DFT results

Crystal	Space group	Case	Method	Volume [Å³ per atom]	expt.
Y2ThNi9	R-3m, no. 166	-	r2SCAN	14	-
Ti2GaGeC	P21/m, no. 11	-	r2SCAN	15	-
KSr2Ti2TaN6	P4/nmm, no. 129	-	r2SCAN	15	-
Hf3Ti2N6	P63/mmc	-	r2SCAN	12	-
Li4Sr2YAlSiN6	Cm, no. 8	-	r2SCAN	13	-
TcSi24O47	P1	-	r2SCAN	13	-
KNb5O13	Fmmm	no spin	r2SCAN	15	KNb5O13 (Pbcm): volume 13.42 Å³/atom (150 K, diffraction)
Na2ZnGeS4	Pc	-	r2SCAN	23	-
MnTiO4	P21/m, no. 11	-	r2SCAN+U	11	-
Co2FeAl	P4/mmm	-	r2SCAN	11	-
Sr2Cu2CoO2S2	I4/mmm, no. 139	-	r2SCAN	16	volume 15.68 Å³/atom (diffraction)
SrSmMnO4	I4mm, no. 107	-	r2SCAN+U	13	-
Ca2TiO4	I4/mmm	-	r2SCAN+rVV10	12	-
CaY4Sb4Te	I4/mmm, no. 139	-	r2SCAN	30	-
TlBi2Te4	R-3m	-	rev-vdW-DF2	34	-
In8V7O28(NO4)	Cmm2	-	r2SCAN	13	-
Ca4LaCu4O8Cl2	I4/mmm, no. 139	-	r2SCAN+rVV10	13	-
PbNb8O21	P2/c, no. 13	-	r2SCAN	12	-
Pd7Se	Fm-3m, no. 225	-	HSE06	15	-
ZrTa2SnC2	R-3m, no. 166	-	PBEsol	15	-
Ba4Mn4MoO3(PO4)(P2O7)3	P1, no. 1	-	r2SCAN+U	13	-
RbSi11P3	P2/m, no. 10	-	r2SCAN+rVV10	22	-
HgCd4ZnTe2Se4	C2, no. 5	-	r2SCAN+rVV10	29	-
NaCu2GeSe4	I-42m, no. 121	-	r2SCAN+rVV10	23	-
K4Hg2PoSe	Amm2, no. 38	-	r2SCAN+rVV10	36	-
La3YTi2O10	Pm, no. 6	-	r2SCAN	15	-
Pb3Bi24ThTe12Se12S4	Cm, no. 8	-	r2SCAN+rVV10	32	-
mullite-type Bi2Fe4O9	-	-	HSE06	14	volume 13.34 Å³/atom (diffraction)
CsCu5AuP2	P4/mmm, no. 123	-	r2SCAN	18	-
Y2Ni2O7	Fd-3m, no. 227	-	r2SCAN	11	-
BeSe	P63mc, no. 186	-	HSE06+D3	16	-
Sr7LaIr4Ta4O24	P1	-	r2SCAN	13	-